Computed values

Q: What does r2SCAN+D3(BJ)-ATM give for ordered In0.75Al0.25P (I-42m, #121) (under biaxial strain of -2.4% in the (100) plane)?
A: The theoretical VBM–CBM gap is 1.71 eV.
Experimentally, In0.75Al0.25P (alloy, P63mc) has a band gap of 2.05 eV (nanostructure, 300 K, cathodoluminescence).

Q: What does MEAM (force field) give for intermetallic PdAl (P213, #198) (under biaxial strain of +1% in the (001) plane)?
A: The energy relative to the unstrained structure is 1.812 meV per atom and the direction-averaged in-plane stress σip (positive for tension) is 2.124 GPa.